CBrN (space group I4mm) was studied in rVV10 (remark: doubtful), where its hole effective mass (harmonic mean over directions) equals 1.490 mₑ. TaAl2C2 (space group C2/m) (Immm atomic arrangement) was studied in PET-OMAD-S (machine-learned potential), where its relative energy vs. C2/c ordering equals 27.64 meV per atom. BiAlPt2ZrHf (space group I-4) (-2% uniaxial deformation along [001]) was studied in PET-OMAD-S+D3(BJ) (machine-learned potential), where its strain energy equals 4.182 meV per atom and its stress along the uniaxial loading direction (positive for tension) equals -3.311 GPa. Hf2Ge (space group I4/mcm) (+3% uniaxial deformation along [110]) was studied in WC, where its density of states within about 0.2 eV of the Fermi energy equals 0.421 states/eV per atom and its stress along the uniaxial loading direction (positive for tension) equals 5.884 GPa. Within HSEsol, SnFe3 (space group P63/mmc) (biaxial ε_∥ = +1%, (10-10) plane) is found to have a density of states within about 0.2 eV of the Fermi energy of 0.309 states/eV per atom, a DOS spin polarization near E_F of -20.40 % and a largest local spin magnetic moment μ_spin of 3.024 Bohr magnetons. Experimentally, unstrained SnFe3 (P63/mmc) has an ordered moment of 2.27 μB (single crystal, for Fe, 2 K, SQUID saturation magnetisation per Fe). Within LC-ωPBE, C5H6N2O4 (space group P-1) (at 3 GPa) is found to have a calculated band gap of 10.58 eV. As4Se2S3 (space group C2/c) (-2.4% uniaxial deformation along [100]) was studied in r2SCAN+rVV10, where its 50th-percentile optical transition energy equals 3.940 eV. Within OFR2, Ru2CaBa3O9 (space group P-3m1) is found to have a mean atomic volume of 13.6 Å³ per atom. Experimentally, Ru2CaBa3O9 (P63/mmc) has a volume of 14.60 Å³/atom (diffraction). Pd3AgNb6 (space group Amm2) was studied in DFT-HSE06, where its mean atomic volume equals 16.9 Å³ per atom. NiZrGe2 (space group P4/nmm) was studied in DFT-r2SCAN, where its density ρ equals 7.589 g cm⁻³, its mean distance to the closest neighbouring atom equals 2.561 Å, its unit cell dimension a equals 3.798 Å, its c-axis lattice parameter equals 8.953 Å and its mean bond length between the Ni site and its 4 nearest neighbours equals 2.365 Å. TaNb2W4Mo (space group R-3m) was studied in DFT-PBEsol, where its bulk modulus B equals 266 GPa. Within HSE06+D3, C7H8O2Te (space group P-1) is found to have an effective mass of electrons of 2.44 mₑ. Within DFT-r2SCAN, Lu6O3N2 (space group C2/m) (biaxial ε_∥ = +0.75%, (100) plane) is found to have a unit cell dimension a of 5.755 Å, a length of lattice vector b of 10.06 Å, a c-axis lattice parameter of 5.809 Å, a density ρ of 11.81 g cm⁻³, a mean distance to the closest neighbouring atom of 2.309 Å and a d_min(Lu–first shell) of 2.293 Å. Within SevenNet-l3i5 (machine-learned potential), Al3NiRhPt (space group P4mm) (+1.2% uniaxial deformation along [110]) is found to have a strain energy of 0.478 meV per atom and a stress along the uniaxial loading direction (positive for tension) of 0.967 GPa. Ru3MoSi2 (space group P4/mmm) was studied in DFT-PBEsol, where its E_form equals -0.51 eV per atom. K4OBr2 (space group I4/mmm) was studied in DFT-PBEsol, where its mean atomic volume equals 30.8 Å³ per atom. Experiment gives K4OBr2 (I4/mmm) a volume of 31.25 Å³/atom (diffraction). Sr2YFeO6 (space group Fm-3m) was studied in DFT-PBEsol, where its isotropic Poisson ratio (VRH) equals 0.317, its longitudinal sound speed in the polycrystalline material equals 6.654 km/s, its isotropic aggregate V_S equals 3.443 km/s and its Debye temperature Θ_D from the average sound velocity equals 490.1 K. Within PBEsol+U, Cd2GeO4 (space group I-42d) is found to have a mean atomic volume of 14.4 Å³ per atom. As measured, Cd2GeO4 (Pnma) has a volume of 13.54 Å³/atom (diffraction). Within DFT-r2SCAN, GaRu2Mn (space group R-3m) is found to have a unit cell dimension a of 4.217 Å, a c-axis lattice parameter of 10.30 Å, a density ρ of 10.26 g cm⁻³, a mean distance to the closest neighbouring atom of 2.576 Å, a d_min(Ga–first shell) of 2.576 Å and a longest center-to-vertex distance in the Ga coordination polyhedron of 2.581 Å. Within DFT-HSE06, Ca2Ag7AuP4 (space group Pm) (-1.2% biaxial strain in the (001) plane) is found to have a calculated band gap of 0.00 eV. Pb3HgS3Se (space group R3m) was studied in rMS-RPBEl (remark: doubtful: it includes the strain energy of another functional's geometry), where its E_form equals -0.27 eV per atom. Within DFT-PBEsol, NiPt4RuSi4 (space group Amm2) (+1% uniaxial deformation along [100]) is found to have a mean atomic volume of 14.1 Å³ per atom. Within DFT-r2SCAN, La6GdSe8 (space group Fm-3m) (-2.4% biaxial strain in the (001) plane) is found to have a mean atomic volume of 28.7 Å³ per atom. Within PBEsol+SOC, GdTiO3 (space group P63/mmc) is found to have a density of states within about 0.2 eV of the Fermi energy of 0.757 states/eV per atom, a largest local spin magnetic moment μ_spin of 6.664 Bohr magnetons and a maximum absolute site-resolved orbital moment m_orb of 0.115 Bohr magnetons. CrMn3Te8 (space group R-3m) was studied in BEEF-vdW (remark: doubtful: it includes the strain energy of another functional's geometry), where its E_form equals -0.21 eV per atom. Cs2Na2ZrSe4 (space group C222) was studied in DFT-HSE06, where its mean atomic volume equals 38.7 Å³ per atom. In2Ni2Mg3 (space group R-3m) was studied in r2SCAN+rVV10, where its mean atomic volume equals 17.4 Å³ per atom. InGaZnO4 (space group R3m) (+1.5% biaxial strain in the (11-20) plane) was studied in DFT-r2SCAN, where its mean atomic volume equals 11.9 Å³ per atom. Within DFT-r2SCAN, W2Ta3Ni (space group P4/mmm) (+4.5% shear strain between [001] and [100]) is found to have a mean distance to the closest neighbouring atom of 2.679 Å, a d_min(W–first shell) of 2.596 Å and a longest center-to-vertex distance in the W coordination polyhedron of 2.815 Å. W5Mn (space group Cmmm) (ferromagnetic order) was studied in TM, where its magnetic moment per atom equals 0.27 μ_B/atom. C7H13Cl2N (space group P212121) (at 0.5 GPa) was studied in r2SCAN+D3(BJ)-ATM, where its mean atomic volume equals 8.9 Å³ per atom. In the lab, C7H13Cl2N (P212121) at ambient pressure shows a volume of 9.96 Å³/atom (293 K, diffraction). Within evGW0@r2SCAN, Ga5In2P6Sb (space group R3m) is found to have a calculated E_g^dir of 0.973 eV.